Computed values

Q: What does PBE give for Al3InO6 (R3) (ε_biax = +0.75% in the (10-10) plane)?
A: The volume is 9.8 Å³/atom.

Q: What does LDA give for CuGaSe2 (Pmn21)?
A: The volume is 21.2 Å³/atom.
Experimentally, CuGaSe2 (I-42d) has a volume of 21.76 Å³/atom (293 K, diffraction).

Q: What does r2SCAN give for SnPt2Si (Pmn21) (ε_biax = -1% in the (001) plane)?
A: The volume is 17.1 Å³/atom.

Q: What does PBEsol give for SnGa2Ti2Ge (P4mm) (+1% [110] uniaxial strain)?
A: The volume is 17.7 Å³/atom.

Task: estimate the r2SCAN result for C15 ScAl2 (Fd-3m) (+4.5% biaxial strain in the (001) plane).
Answer: volume 19.3 Å³/atom

Q: What does PBEsol give for GaSc3N4 (R-3m)?
A: The volume is 10.7 Å³/atom.

Q: What does rSCAN give for TiGeO4 (Cmmm)?
A: The volume is 9.9 Å³/atom.

Task: estimate the PET-OMat-S (machine-learned potential) result for IrRu3 (Pmm2).
Answer: volume 13.9 Å³/atom

Q: What does TPSS give for SnGe5 (P3m1) (external pressure of 3 GPa)?
A: The volume is 24.5 Å³/atom.

Q: What does r²SCAN+rVV10 give for MoWS2Se2 (P3m1) (ε_biax = -1% in the (0001) plane)?
A: The volume is 19.0 Å³/atom.

Task: estimate the EAM (force field) result for WTi (Cmmm).
Answer: volume 16.8 Å³/atom

Task: estimate the RPBE result for GeSi3 (P-4m2).
Answer: volume 21.7 Å³/atom

Task: estimate the PBEsol result for AlIn2NSb2 (I-4m2) (ε_biax = -1% in the (001) plane).
Answer: volume 25.3 Å³/atom

Task: estimate the PBE result for Ba3HfTi2O9 (Pmm2).
Answer: volume 13.9 Å³/atom

Task: estimate the PBEsol result for In3Pb5 (P3m1).
Answer: volume 28.2 Å³/atom

Task: estimate the PBEsol result for GdNaSSe (R3m) (ε_biax = -3% in the (0001) plane).
Answer: volume 23.1 Å³/atom

Task: estimate the EAM (force field) result for L12 Pt3Ag (Pm-3m).
Answer: volume 15.1 Å³/atom
In experiments on Pt3Ag (Pm-3m), the volume is 14.83 Å³/atom (diffraction).

Q: What does SevenNet-l3i5 (machine-learned potential) give for NbInBa2O6 (P4/mmm)?
A: The volume is 15.0 Å³/atom.

Q: What does PBEsol give for ZrHfPb2O6 (P4mm) (ε_biax = -1% in the (100) plane)?
A: The volume is 14.1 Å³/atom.

Q: What does PBE give for cubic MoZnSr2O6 (-2% [001] uniaxial strain)?
A: The volume is 12.8 Å³/atom.
In the lab, unstrained MoZnSr2O6 (I4/m) shows a volume of 12.46 Å³/atom (diffraction).

Task: estimate the PBE result for Ag7InO4 (C2/m).
Answer: volume 19.3 Å³/atom

Task: estimate the PBEsol result for Ta2HfN3 (P-3m1).
Answer: volume 10.8 Å³/atom

Task: estimate the PBE result for AlInO3 (R3m) (ε_biax = -1.5% in the (10-10) plane).
Answer: volume 11.1 Å³/atom

Q: What does PBEsol give for RuO2 (Fm-3m) (external pressure of 6 GPa)?
A: The volume is 8.9 Å³/atom.
In experiments on RuO2 (P42/mnm) at ambient pressure, the volume is 10.46 Å³/atom (diffraction).

Q: What does rev-vdW-DF2 give for rock-salt GeSe?
A: The volume is 22.9 Å³/atom.
Experimentally, GeSe (Pnma) has a volume of 22.57 Å³/atom (diffraction).

Q: What does SevenNet-0 (machine-learned potential) give for TiMgO3 (C2/c)?
A: The volume is 11.9 Å³/atom.
In the lab, TiMgO3 (R-3) shows a volume of 10.25 Å³/atom (diffraction).

Task: estimate the PBE result for WIrAl3 (I4mm).
Answer: volume 14.7 Å³/atom

Q: What does WC give for AlCuC2O6 (R-3) (ε_biax = -1.5% in the (0001) plane)?
A: The volume is 8.9 Å³/atom.

Task: estimate the PBEsol result for TlGaPAs (Ima2).
Answer: volume 24.8 Å³/atom

Q: What does PBEsol give for double perovskite YNaCs2Cl6 (external pressure of 1.5 GPa)?
A: The volume is 28.5 Å³/atom.
In experiments on YNaCs2Cl6 (Fm-3m) at ambient pressure, the volume is 30.97 Å³/atom (diffraction).

Task: estimate the PBEsol+D3 result for 2H-InCuO2 (P63/mmc).
Answer: volume 13.5 Å³/atom
As measured, InCuO2 (R-3m) has a volume of 13.60 Å³/atom (diffraction).

Task: estimate the BLYP result for GaAgC (F-43m).
Answer: volume 15.4 Å³/atom